Simulation summary

Formula, Space group, System, experimental value, Functional, Remark, Result
NbNiOs, Pnma, -, -, DFT (r2SCAN), -, bulk modulus 262 GPa
CrWO4, Cmmm, -, -, r2SCAN+U, -, density 7.76 g/cm³; energy above competing phases -28 meV/atom
YBO3, R-3c, -, -, r2SCANh, -, net moment 0.00 μB/atom
Pt2VO6, P42/mnm, -, -, r2SCAN+U, -, volume 10.5 Å³/atom
ZrVO3, R3c, -, -, "r2SCAN+U with independent particles and r2SCAN+U's gap, where absorption reaches 1 per μm", "by direct transitions alone, 0.16 eV above the indirect gap", photon energy at which absorption reaches 1 per μm 2.18 eV
PbSb2O6-type SrSb2O6, P-31m, (0001) surface, -, DFT (r2SCAN), -, ionization energy 4.99 eV
TaW, Cmmm, -, -, DFT (r2SCAN), -, shear modulus 85 GPa; Young's modulus 229 GPa
Mn2Os3C, P-6m2, -, -, DFT (r2SCAN), -, volume 12.0 Å³/atom
Ga2GeO5, P-1, -, Ga2GeO5 (Pnnm): density 4.98 g/cm³, DFT (r2SCAN), -, density 5.74 g/cm³; energy above competing phases 12 meV/atom; cohesive energy 4.94 eV/atom
Zn2I5Cl(11-2) surface, C2, -, -, DFT (r2SCAN), -, surface energy 0.13 J/m2
Cu4WO5, I-4, "temperature: 600, bands: hse06, carriers: holes, doping: 19", -, r2SCAN's bands fitted to HSE06's (with spin-orbit coupling), -, "band gap of the bands used, in HSE06 with spin-orbit coupling 1.85 eV"
CrB-type NbB, -, spin-orbit: if heavy, -, DFT (r2SCAN), -, "resistivity at 300 K of a square wire 8 nm wide in r2SCAN, with any correction for spin-orbit coupling 24.0 μΩ cm"
Rb2Pt, Fm-3m, -, -, DFT (r2SCAN), -, energy of formation -0.02 eV/atom
ThMo6Se8, R-3, -, -, r2SCAN+rVV10, -, density 7.78 g/cm³; energy above competing phases -1 meV/atom; cohesive energy 5.13 eV/atom
Sc3Ga2Al6Ge, C2/m, -, -, DFT (r2SCAN), -, phonon-limited resistivity at 300 K 13.8 μΩ cm
LiAl2NbN4(10-3) surface, P21, -, -, DFT (r2SCAN), perhaps lowered by a distortion, surface energy 1.75 J/m2
Zn4GeSiS4, R3m, -, -, DFT (r2SCAN), -, density 4.05 g/cm³; energy above competing phases 79 meV/atom; cohesive energy 3.33 eV/atom
LiAlSiS4, I-4, -, -, hybrid DFT (HSE06), -, calculated band gap 4.30 eV
ZnBe7O8, P3m1, temperature: 300, -, DFT (r2SCAN), -, lattice thermal conductivity along c at 300 K by the Boltzmann equation in r2SCAN 51.55 W/(m K)
SnGeSeS(110) surface, P21/m, -, -, r2SCAN+rVV10, -, surface energy 0.38 J/m2
RaCa2Sn3Te3O18, P312, -, -, DFT (r2SCAN), -, volume 14.4 Å³/atom
RbZn2InO4, R-3m, "temperature: 300, mass of: Rb, mass: 39.1", -, "Boltzmann equation in r2SCAN, with Rb's mass set to 39.1", -, "share of the lattice thermal conductivity that is tunnelling between modes at 300 K by the Boltzmann equation in r2SCAN, with one element's mass changed 2.08 %; share of the heat-carrying phonons' scattering that is by four-phonon collisions at 300 K by the Boltzmann equation in r2SCAN, with one element's mass changed 6.4 %; free path beyond which half of the heat is carried at 300 K by the Boltzmann equation in r2SCAN, with one element's mass changed 37.7 nm; lattice thermal conductivity along a at 300 K by the Boltzmann equation in r2SCAN, with one element's mass changed 15.23 W/(m K); lattice thermal conductivity along b at 300 K by the Boltzmann equation in r2SCAN, with one element's mass changed 15.23 W/(m K); lattice thermal conductivity along c at 300 K by the Boltzmann equation in r2SCAN, with one element's mass changed 7.83 W/(m K)"
CoGeTe, Pbca, -, "band gap 0.6 eV (orthorhombic, approximate)", hybrid DFT (HSE06), -, calculated band gap 0.78 eV
OsIr2ZnGa2Ge2, P-4n2, (110) surface, -, DFT (r2SCAN), may be polar, surface energy 1.85 J/m2
YIn6HfO12, R-3, -, -, DFT (r2SCAN), -, phonon-limited resistivity at 300 K 31.9 μΩ cm
Cd3Ga2Si2As2P2S4, Pc, -, -, TASK, -, calculated band gap 2.44 eV
Ti4ReOs3, Im-3m, -, -, DFT (r2SCAN), -, phonon-limited resistivity at 300 K along the best direction in r2SCAN 6.67 μΩ cm; ratio of the highest to the lowest resistivity by direction in r2SCAN 1.00; phonon-limited resistivity at 77 K by Ziman's formula 0.81 μΩ cm; rise of the phonon-limited resistivity with temperature at 300 K in r2SCAN 0.382 % per K; Drude lifetime of the electrons at 300 K in r2SCAN 28.0 fs; plasma energy in r2SCAN 5.12 eV
VRu2Rh8Ir, I4/mmm, -, -, DFT (r2SCAN), -, shear modulus 175 GPa; Young's modulus 438 GPa
MnO, I-4m2, -, "MnO (rocksalt with rhombohedral distortion below the Neel temperature, Fm-3m): ordered moment 4.892 μB (for Mn)", DFT (r2SCAN), -, largest atomic moment 3.86 μB; magnetisation 0.00 T; lead of parallel spins over the best other order -277 meV per magnetic atom
Ra2PdV2O8, C2/m, -, -, DFT (r2SCAN), -, density 5.42 g/cm³; energy above competing phases 31 meV/atom; cohesive energy 5.59 eV/atom
HfTeS, P2/m, "temperature: 600, doping: 20", -, DFT (r2SCAN), -, complexity factor with 10²⁰ electrons per cm³ at 600 K 3.4; complexity factor with 10²⁰ holes per cm³ at 600 K 1.0; two-signed Seebeck coefficient at 600 K 47 μV/K
Rb4Pt3S5(01-12) surface, R3c, -, -, DFT (r2SCAN), -, surface energy 0.38 J/m2